First-principles data

Calculations on CdSnCl6 (P312) with mTASK yield an electron effective mass of 0.42 m_e.
With DFT-PBEsol, we obtain for TiSn2 intermetallic (Fddd) (on the lattice of MoSn2) an elastic Debye temperature of 291.5 K.
With HSE06@PBE, we obtain for a free-standing 2D crystal of antimony(III) sulfide (Sb2S3) (+0.8% uniaxial strain along a shortest lattice vector) an electron affinity of 3.94 eV.
Calculations on xenon (Xe) (P6_3/mmc) (at 4.5 GPa) with DFT (LDA) (remark: doubtful) yield an electron effective mass of 0.45 m_e.
With DFT-r2SCAN, we obtain for MoNi3 (Pmmn) (+1.6% biaxial strain in the (001) plane) a density of states within about 0.2 eV of the Fermi level of 0.788 states/eV per atom, an energy relative to the unstrained cell of 7.699 meV/atom and a mean in-plane stress, positive in tension of 6.560 GPa.
Calculations on V5Rh6Ni intermetallic (Immm) (-2% uniaxial strain along [100]) with DFT-r2SCAN yield a longest distance from Ni to its first shell of neighbours of 2.715 Å and a mean transverse strain of 0.798 %.
With r²SCAN+D3(BJ), we obtain for C10H9NO2 (P2_1) (at 1 GPa) a volume of 8.8 Å³/atom. As measured, C10H9NO2 (P21) at ambient pressure has a volume of 9.85 Å³/atom (294 K, diffraction).
With DFT-PBEsol, we obtain for NbW7 intermetallic (P4/mmm) (at 4 GPa) a density of states within about 0.2 eV of the Fermi level of 0.373 states/eV per atom.
With OFR2, we obtain for thallium silver rhodium chloride (Tl2AgRhCl6) (Fm-3m) an electron effective mass of 0.44 m_e.
Calculations on Fe2Mo intermetallic (P6_3/mmc) (-0.75% biaxial strain in the (11-20) plane) with MACE-MPA-0 (machine-learned potential) yield an energy relative to the unstrained cell of 1.804 meV/atom and a mean in-plane stress, positive in tension of -3.220 GPa.
With PET-OMat-S (machine-learned potential), we obtain for zirconium chromium selenide (Zr3CrSe6) (R-3) an elastic constant C44 of 47.54 GPa, a Poisson's ratio (Hill average) of 0.165, a longitudinal speed of sound in a polycrystal of 4.159 km/s, a transverse speed of sound in a polycrystal of 2.634 km/s and an elastic Debye temperature of 306.1 K.
Calculations on TiRuPt2Si5 (P3m1) with DFT-PBEsol yield a volume of 15.8 Å³/atom.